| Compound | Case | Theory | Mean atomic volume [Å3/atom] | measured |
|---|---|---|---|---|
| M′-type neodymium tantalate | +1% (010) biaxial strain | PET-OMat-S (machine-learned potential) | 13.7 | unstrained NdTaO4 (C2/c): volume 13.06 Å³/atom (diffraction) |